{"formula": "BiSnO2Br", "sg": "#107", "xc": "DD-r2SCANH", "theoretical E_gap [eV]": 2.57}
{"formula": "Al4Ni5Sc", "sg": "#123", "xc": "HSE", "theoretical E_gap [eV]": 0.00}
{"formula": "CuGeF6", "sg": "#2", "xc": "HSE", "theoretical E_gap [eV]": 4.54}
{"formula": "Pt3TiZr2GeSi2", "sg": "#44", "case": "+2.25% [010]/[001] shear strain", "xc": "HSE", "theoretical E_gap [eV]": 1.60}
{"formula": "Mg2GeO4", "sg": "#74", "case": "at 16 GPa", "xc": "HSE", "theoretical E_gap [eV]": 5.35, "observed": "Mg2GeO4 (spinel, Fd-3m): optical gap = 5.1 eV (film, spectroscopic ellipsometry)"}
{"formula": "hexagonal Sb2Te", "sg": "P-3m1", "case": "+0.8% uniaxial strain along [1-100]", "xc": "HSE06+D3(BJ)", "theoretical E_gap [eV]": 0.00}
{"formula": "TiSiTaC3", "sg": "Imm2", "xc": "HSE", "theoretical E_gap [eV]": 0.00}
{"formula": "AlMgGa4Ni6", "sg": "#139", "xc": "rMS-RPBEl", "theoretical E_gap [eV]": 0.00}
{"formula": "WVP2", "sg": "#44", "xc": "LDA (VWN)", "theoretical E_gap [eV]": 0.00}
{"formula": "WSi", "sg": "#198", "xc": "TPSS", "theoretical E_gap [eV]": 0.00}
{"formula": "CdRb2FCl3", "sg": "#71", "xc": "DD-r2SCANH", "theoretical E_gap [eV]": 7.17}
{"formula": "PbCaSr2Te4", "sg": "#10", "xc": "HSE", "theoretical E_gap [eV]": 2.77}
{"formula": "N", "sg": "C2221", "case": "at 1 GPa", "xc": "r2SCAN+D3(BJ)-ATM", "theoretical E_gap [eV]": 7.68, "observed": "N2 (Pa-3): optical gap = 8.5 eV (film, 6 K, VUV absorption)"}
{"formula": "Pd3CdMgSi", "sg": "#160", "case": "uniaxially strained by +1.6% along [1-100], zero transverse strain", "xc": "HSE", "theoretical E_gap [eV]": 0.00}
{"formula": "CuAu", "sg": "#221", "xc": "HISS", "theoretical E_gap [eV]": 0.00}
{"formula": "GaBa2O3Br", "sg": "#129", "case": "cell parameters taken from Ba2InO3Br", "xc": "GW (G0W0@PBE)", "theoretical E_gap [eV]": 2.58}
{"formula": "Ag2BeGeS4", "sg": "#82", "case": "+2.25% [110]/[001] shear strain", "xc": "mBEEF", "theoretical E_gap [eV]": 2.10}
{"formula": "Cs2SrSnTe4", "sg": "I-42m", "case": "on the lattice of Rb2SrSnTe4", "xc": "HSE12s", "theoretical E_gap [eV]": 1.92}
{"formula": "Pt3Ti", "sg": "#139", "case": "cell parameters taken from TiAl3", "xc": "HSE12s", "theoretical E_gap [eV]": 0.00}
{"formula": "HgCd2S2Se", "sg": "#1", "xc": "HSE06+D3(BJ)", "theoretical E_gap [eV]": 1.43}
{"formula": "ordered AgSi0.5Sn0.5", "sg": "#123", "xc": "HISS", "theoretical E_gap [eV]": 0.00}
{"formula": "InNiSc2", "sg": "#123", "xc": "AM05", "theoretical E_gap [eV]": 0.00}
{"formula": "Hg2OS", "sg": "#8", "case": "cell parameters taken from Cd2OS", "xc": "GGA-PBEsol", "theoretical E_gap [eV]": 0.00}
{"formula": "AuK3CsCl3", "sg": "#221", "xc": "GGA-PBEsol", "theoretical E_gap [eV]": 3.76}
{"formula": "Ca3N2", "sg": "#164", "case": "+2.4% (10-10) biaxial strain", "xc": "AM05", "theoretical E_gap [eV]": 1.44, "observed": "unstrained Ca3N2 (α, anti-bixbyite, Ia-3): band gap = 1.55 eV"}
{"formula": "ZrS3", "sg": "#11", "case": "uniaxially strained by +2.25% along [100], zero transverse strain", "xc": "TM", "theoretical E_gap [eV]": 1.22, "observed": "unstrained ZrS3 (monoclinic, P21/m): optical gap = 2.17 eV (single crystal, optical transmission)"}
{"formula": "Cu4AuCa", "sg": "#216", "xc": "HSE", "theoretical E_gap [eV]": 0.00}
{"formula": "ordered MgSe0.5Te0.5", "sg": "#122", "case": "at 6 GPa", "xc": "DD-RSH-CAM", "theoretical E_gap [eV]": 4.04}
{"formula": "FeNi3B2", "sg": "Fmm2", "xc": "HSE", "remark": "not the ground state", "theoretical E_gap [eV]": 0.00}
{"formula": "InAgTe2", "sg": "#122", "xc": "r2SCAN0", "theoretical E_gap [eV]": 1.81, "observed": "band gap = 1.0 eV"}
{"formula": "Cd2HgZnTe4", "sg": "Pm", "xc": "HSE", "theoretical E_gap [eV]": 1.18}
{"formula": "NaGaAs", "sg": "C2/m", "xc": "M06-SX", "theoretical E_gap [eV]": 0.80}